Calculated properties

Task: estimate the PET-MAD-S 1.6 (machine-learned potential) result for orthorhombic WMoSi₄ [Cmmm].
Answer: average volume per atom 13 Å3/atom

Task: estimate the PBEsol result for SrAu4Sb [F-43m].
Answer: average volume per atom 21 Å3/atom

Task: estimate the r2SCAN+rVV10 result for orthorhombic GaNi₂Y₂ [Immm].
Answer: average volume per atom 18 Å3/atom

Q: What does PBEsol give for cubic Hg₄TeSe₃ [P4̄3m]?
A: The average volume per atom is 30 Å3/atom.

Task: estimate the PBEsol result for hexagonal InPdZr [P6₃/mmc].
Answer: average volume per atom 18 Å3/atom

Task: estimate the MACE-MPA-0 (machine-learned potential) result for ScTiPt4Al2 [P4/mmm] (remark: doubtful: it relaxed to a cell whose proportions differ from the given one's by over 8%).
Answer: average volume per atom 16 Å3/atom

Task: estimate the LDA result for monoclinic CuAuRb₂Se₂ [C2/m] (+1% [001] uniaxial strain).
Answer: average volume per atom 31 Å3/atom

Q: What does PBEsol+SOC give for tetragonal Al₂ScSi [I4̄m2]?
A: The average volume per atom is 16 Å3/atom.

Task: estimate the HSEsol result for alpha-NiS [P63/mmc].
Answer: average volume per atom 13 Å3/atom
As measured, NiS (P63/mmc) has a volume of 13.71 Å³/atom (300 K, diffraction).

Q: What does SCAN+rVV10 give for trigonal ZrHf₂SeTe₅ [P3m1] (4 GPa)?
A: The average volume per atom is 26 Å3/atom.

Task: estimate the PET-OMat-S (machine-learned potential) result for rhombohedral InY₂S [R3̄m].
Answer: average volume per atom 25 Å3/atom

Task: estimate the PET-OMat-S (machine-learned potential) result for rhombohedral LiSbTe₂ [R3̄m].
Answer: average volume per atom 29 Å3/atom